According to PBEsol on HSE06 bands + spin-orbit coupling, Sc2InAlN4 (Pm) (+1.5% biaxial strain in the (010) plane) has an electron mobility (directional average, 300 K) of 449.8 cm²/Vs, an electron mobility μn (avg. in strained plane, T = 300 K) of 393.6 cm²/Vs and an electron mobility perpendicular to the strained plane at room temperature of 562.0 cm²/Vs. According to PBEsol on HSE06 bands + spin-orbit coupling, B2NP (P3m1, No. 156) (+3% biaxial strain in the (11-20) plane) has an electron mobility (directional average, 300 K) of 107.6 cm²/Vs, an electron mobility μn (avg. in strained plane, T = 300 K) of 110.8 cm²/Vs, a directionally averaged hole mobility at room temperature of 239.5 cm²/Vs, a mean μp within the strained plane at room temperature of 133.1 cm²/Vs and an out-of-plane hole mobility at room temperature (normal to the strain plane) of 452.2 cm²/Vs. At the PBEsol on HSE06 bands + spin-orbit coupling level, Mg3ZnO4 (P-6m2, No. 187) (-0.75% biaxial strain in the (0001) plane) shows an electron mobility (directional average, 300 K) of 198.4 cm²/Vs, an electron mobility μn (avg. in strained plane, T = 300 K) of 210.6 cm²/Vs and an electron mobility perpendicular to the strained plane at room temperature of 174.2 cm²/Vs. At the PBEsol on HSE06 bands + spin-orbit coupling level, ScAuO2 (R-3m) shows an electron mobility (directional average, 300 K) of 116.6 cm²/Vs, a μn (⊥ c, T = 300 K) of 143.9 cm²/Vs, a mobility of electrons parallel to the c axis at room temperature of 61.82 cm²/Vs, an electron mobility μn (avg. in strained plane, T = 300 K) of 143.9 cm²/Vs, an electron mobility perpendicular to the strained plane at room temperature of 61.82 cm²/Vs and a directionally averaged hole mobility at room temperature of 91.07 cm²/Vs. According to PBEsol on HSE06 bands + spin-orbit coupling, InAl2N3 (P3m1, No. 156) (-3% uniaxial strain along [0001]) has an electron mobility (directional average, 300 K) of 801.6 cm²/Vs, a longitudinal electron mobility (parallel to stress, 300 K) of 826.2 cm²/Vs, an electron mobility μe at room temperature averaged over directions normal to the stress axis of 789.4 cm²/Vs, a directionally averaged hole mobility at room temperature of 30.81 cm²/Vs, a μp (∥ stress, 300 K) of 1.294 cm²/Vs and an average hole mobility perpendicular to the stress at room temperature of 45.57 cm²/Vs. At the PBEsol on HSE06 bands + spin-orbit coupling level, SiGe (Imm2) (-2.4% biaxial strain in the (001) plane) (remark: doubtful) shows an electron mobility (directional average, 300 K) of 5604 cm²/Vs, an electron mobility μn (avg. in strained plane, T = 300 K) of 4813 cm²/Vs, an electron mobility perpendicular to the strained plane at room temperature of 7186 cm²/Vs, a directionally averaged hole mobility at room temperature of 1860 cm²/Vs, a mean μp within the strained plane at room temperature of 1999 cm²/Vs and an out-of-plane hole mobility at room temperature (normal to the strain plane) of 1584 cm²/Vs. According to PBEsol on HSE06 bands + spin-orbit coupling, MgZnSe2 (P3m1, No. 156) has an electron mobility (directional average, 300 K) of 437.1 cm²/Vs, a μn (⊥ c, T = 300 K) of 456.5 cm²/Vs, a mobility of electrons parallel to the c axis at room temperature of 398.4 cm²/Vs, a directionally averaged hole mobility at room temperature of 32.14 cm²/Vs, a μh (⊥ c, 300 K) of 38.86 cm²/Vs and a c-axis hole mobility at room temperature of 18.71 cm²/Vs. At the PBEsol on HSE06 bands + spin-orbit coupling level, chalcopyrite MgSiP2 (-0.75% uniaxial strain along [001]) shows an electron mobility (directional average, 300 K) of 492.1 cm²/Vs, a longitudinal electron mobility (parallel to stress, 300 K) of 431.3 cm²/Vs, an electron mobility μe at room temperature averaged over directions normal to the stress axis of 522.5 cm²/Vs, a directionally averaged hole mobility at room temperature of 282.3 cm²/Vs, a μp (∥ stress, 300 K) of 378.7 cm²/Vs and an average hole mobility perpendicular to the stress at room temperature of 234.1 cm²/Vs. At the PBEsol on HSE06 bands + spin-orbit coupling level, ScGa2AlN4 (P-42m, No. 111) (-0.8% biaxial strain in the (100) plane) shows an electron mobility (directional average, 300 K) of 944.4 cm²/Vs, an electron mobility μn (avg. in strained plane, T = 300 K) of 917.7 cm²/Vs and an electron mobility perpendicular to the strained plane at room temperature of 997.8 cm²/Vs. At the PBEsol on HSE06 bands + spin-orbit coupling level, zinc-blende CdTe (+2% biaxial strain in the (111) plane) shows an electron mobility (directional average, 300 K) of 1146 cm²/Vs, an electron mobility μn (avg. in strained plane, T = 300 K) of 1147 cm²/Vs, an electron mobility perpendicular to the strained plane at room temperature of 1144 cm²/Vs, a directionally averaged hole mobility at room temperature of 122.5 cm²/Vs, a mean μp within the strained plane at room temperature of 79.19 cm²/Vs and an out-of-plane hole mobility at room temperature (normal to the strain plane) of 209.3 cm²/Vs. In experiments on unstrained CdTe (F-43m), the electron mobility is 1050 cm²/(V s) (295 K) and the hole mobility is 100 cm²/(V s) (maximum value). According to PBEsol on HSE06 bands + spin-orbit coupling, 4H-SnS2 (P63mc) (-1.2% uniaxial strain along [11-20]) has an electron mobility (directional average, 300 K) of 100.6 cm²/Vs, a longitudinal electron mobility (parallel to stress, 300 K) of 89.24 cm²/Vs, an electron mobility μe at room temperature averaged over directions normal to the stress axis of 106.2 cm²/Vs, a directionally averaged hole mobility at room temperature of 15.49 cm²/Vs, a μp (∥ stress, 300 K) of 29.62 cm²/Vs and an average hole mobility perpendicular to the stress at room temperature of 8.422 cm²/Vs. Measurements on SnS2 (P-3m1) find an electron mobility of 46 cm²/(V s) (single crystal, 298 K, n-type, vapor transport, annealed 500 C in <1 atm sulfur). According to PBEsol on HSE06 bands + spin-orbit coupling, SrPbS2 (P4/mmm, No. 123) has an electron mobility (directional average, 300 K) of 381.4 cm²/Vs, a μn (⊥ c, T = 300 K) of 392.2 cm²/Vs, a mobility of electrons parallel to the c axis at room temperature of 359.6 cm²/Vs, a directionally averaged hole mobility at room temperature of 384.5 cm²/Vs, a μh (⊥ c, 300 K) of 388.0 cm²/Vs and a c-axis hole mobility at room temperature of 377.4 cm²/Vs. At the PBEsol on HSE06 bands + spin-orbit coupling level, Ge2Si (P-3m1, No. 164) (remark: doubtful) shows an electron mobility (directional average, 300 K) of 903.2 cm²/Vs, a μn (⊥ c, T = 300 K) of 941.8 cm²/Vs and an electron mobility μn (avg. in strained plane, T = 300 K) of 941.8 cm²/Vs. According to PBEsol on HSE06 bands + spin-orbit coupling, zinc-blende BeSe (F-43m, No. 216) (-2.4% biaxial strain in the (111) plane) has an electron mobility (directional average, 300 K) of 594.4 cm²/Vs, an electron mobility μn (avg. in strained plane, T = 300 K) of 582.6 cm²/Vs, an electron mobility perpendicular to the strained plane at room temperature of 618.0 cm²/Vs, a directionally averaged hole mobility at room temperature of 457.7 cm²/Vs, a mean μp within the strained plane at room temperature of 599.4 cm²/Vs and an out-of-plane hole mobility at room temperature (normal to the strain plane) of 174.3 cm²/Vs. According to PBEsol on HSE06 bands + spin-orbit coupling, AlBN2 (P3m1, No. 156) (+4.5% shear strain between [11-20] and [1-100]) has an electron mobility (directional average, 300 K) of 107.8 cm²/Vs. At the PBEsol on HSE06 bands + spin-orbit coupling level, Al3PSb2 (P3m1, No. 156) (at 4.5 GPa) shows an electron mobility (directional average, 300 K) of 267.3 cm²/Vs, a μn (⊥ c, T = 300 K) of 297.7 cm²/Vs, a mobility of electrons parallel to the c axis at room temperature of 206.6 cm²/Vs, a directionally averaged hole mobility at room temperature of 817.0 cm²/Vs, a μh (⊥ c, 300 K) of 1127 cm²/Vs and a c-axis hole mobility at room temperature of 197.6 cm²/Vs.